DFT results

The (101) facet of B₂BeIr₅Sc₂ (space group P4/mbm, #127) was studied in r2SCAN meta-GGA, where its work function equals 3.91 eV.
BiMoO4 (space group Pnna) was studied in r2SCAN+rVV10, where its formation energy per atom equals -1.83 eV atom⁻¹.
Within G0W0 with the Bethe-Salpeter equation (from r2SCAN), BaCl₆Rb₂ (space group P1̄, #2) is found to have a calculated optical energy gap from BSE on top of G0W0 of 3.00 eV, a lowest G₀W₀-BSE excitation energy at Q = 0 of 3.00 eV and a calculated excitonic binding energy entering the optical bandgap of 2.33 eV.
Within r2SCAN meta-GGA, CuSb₃Zr₂ (space group P4̄m2, #115) is found to have a bulk modulus B of 98 GPa.
Within r2SCAN+rVV10, CoCr₃Te₈ (space group C2/m, #12) is found to have a density ρ of 6.79 g/cm³, a ΔE vs. competing phases of 47 meV/atom, an atomization energy per atom of 3.31 eV atom⁻¹ and an electronic DOS g(EF) of 0.48 per eV per atom.
BaGe₂Mg₄ (space group Cmmm, #65) was studied in DFT (PBEsol), where its shear modulus of elasticity equals 34 GPa and its modulus of elasticity equals 82 GPa.
Cs2Pd3Se4 (space group Fmmm) was studied in r2SCAN meta-GGA, where its formation energy per atom equals -0.87 eV atom⁻¹.
Within r2SCAN+D4, Mo₅Se₆Te₂ (space group Cmce, #64) is found to have an atomic volume of 20.1 Å3/atom.
Within r2SCAN+U+rVV10, CoMoO₆Te (space group P2₁2₁2, #18) is found to have a bulk modulus B of 71 GPa.
Within r2SCAN meta-GGA, the (331) facet of GaRh₂Ta (space group Fm3̄m, #225) is found to have a work function of 4.83 eV.
Within r2SCAN+rVV10, lanthanum stannate (space group C2/m, #12) (remark: with most of the surface rearranged) is found to have a Wulff shape elongation of 1.04, a Wulff shape flatness of 1.1, an average surface energy γ_avg of the Wulff particle of 1.046 J m⁻² and a 5 nm particle formation energy of -2.481 eV atom⁻¹.
Fluorine at an interstitial site (Fᵢ) in ZrSi2-type hafnium disilicide was studied in r2SCAN meta-GGA, where its binding energy (BE) of one additional F atom equals 0.62 eV, its ΔV on adding one F atom equals 15.8 Å^3 and its change in total magnetization of the cell upon insertion of one F atom equals 0.00 μ_B.
Within r2SCAN+rVV10, Ga₈Se₃Te₁₂ (space group C2/c, #15) is found to have an atomic volume of 29.4 Å3/atom.
Within r2SCAN+rVV10, S₄Sn₃ (space group C2/m, #12) is found to have a formation energy of a surface S vacancy of 0.96 eV.
Chevrel-phase DyMo₆Se₈ was studied in r2SCAN meta-GGA, where its density ρ equals 7.38 g/cm³, its ΔE vs. competing phases equals 14 meV/atom and its electronic DOS g(EF) equals 0.51 per eV per atom.
Within r2SCAN meta-GGA, CrBe15Si16As32 (space group I-4) is found to have a formation energy per atom of -0.27 eV atom⁻¹.
BGeLiO₄ (space group I4̄, #82) was studied in r2SCAN meta-GGA, where its atomic volume equals 10.0 Å3/atom. In the lab, BGeLiO4 (I-4) shows a volume of 9.99 Å³/atom (diffraction).
Within r2SCAN+rVV10, the (101) facet of carbon monoxide (space group Pnma, #62) is found to have a specific surface energy of 0.05 J m⁻².
K₂Se₅Sn₂ (space group C2/c, #15) was studied in r2SCAN+rVV10, where its atomic volume equals 29.7 Å3/atom.
Within r2SCAN meta-GGA, CSi₂ThW₂ (space group P4/mmm, #123) is found to have a Wulff shape elongation of 1, a Wulff shape flatness of 1.21, a percentage area of the main crystallographic form in the equilibrium habit of 33 %, an average surface energy γ_avg of the Wulff particle of 2.03 J m⁻², a 5 nm particle formation energy of -0.189 eV atom⁻¹ and an equilibrium crystal shape (ECS) sphericity Ψ of 0.96.
Cu₂O₇Sr₄ (space group C2/m, #12) was studied in r2SCAN meta-GGA, where its atomic volume equals 13.8 Å3/atom.
Within r2SCAN+rVV10, Ce₄GeTe₃ (space group I4/mmm, #139) is found to have a Wulff shape elongation of 1, a Wulff shape flatness of 1, an average surface energy γ_avg of the Wulff particle of 0.753 J m⁻² and a 5 nm particle formation energy of -1.321 eV atom⁻¹.
Within HSE06 hybrid DFT, O₄Y₂Zn (space group C2/m, #12) is found to have a calculated bandgap energy of 4.63 eV.
Within the study of a defect in DD-RSH-CAM (with r2SCAN+rVV10's lattice and size correction), hydrogen at an interstitial site (Hᵢ) in GeTe₆Ti (space group C2/m, #12) is found to have a donor level below the CBM (DD-RSH-CAM) of 0.04 eV, a DD-RSH-CAM acceptor transition level of the defect relative to the valence band maximum of 0.53 eV, a depth of the deepest CTL from the closest band edge (DD-RSH-CAM functional) of 0.04 eV and a DD-RSH-CAM formation energy of H_i⁺ at the VBM referenced to H₂ gas of 1.30 eV.
Within DFT (PBEsol), AuCu3-type In₃Y is found to have a magnetic moment per atom of 0.00 μB per atom.
The (112) facet of CDyFe₂Si (space group Cmcm, #63) was studied in r2SCAN meta-GGA, where its specific surface energy equals 1.79 J m⁻².
Within r2SCAN+rVV10, neon at an interstitial site (Neᵢ) in Tb₅Te₄Tl (space group I4/m, #87) (remark: 4f moments left out) is found to have a binding energy (BE) of one additional Ne atom of -2.43 eV, a ΔV on adding one Ne atom of 17.8 Å^3 and a change in total magnetization of the cell upon insertion of one Ne atom of 0.00 μ_B.
BeCd₄Se₅ (space group I4̄, #82) was studied in r2SCAN meta-GGA, where its high-frequency dielectric constant ε∞ (r2SCAN) equals 6.37.
Within r2SCAN+rVV10, the (101̄1) facet of Hf₅K₄O₁₂ (space group P3̄m1, #164) is found to have a VBM depth below vacuum of 4.91 eV.
Li2Mn2C12O12·2H2O (space group P21/c) was studied in r2SCAN meta-GGA, where its atomic volume equals 11.0 Å3/atom.
Within r2SCAN+rVV10, Cu₅K₂Te₅ (space group Cmcm, #63) is found to have a formation energy per atom of -0.42 eV atom⁻¹.
A neutral oxygen vacancy defect (VO) in Na₂O₆TeTi (space group R3, #146) was studied in r2SCAN meta-GGA, where its vacancy-induced Δμ_tot equals 0.00 μ_B.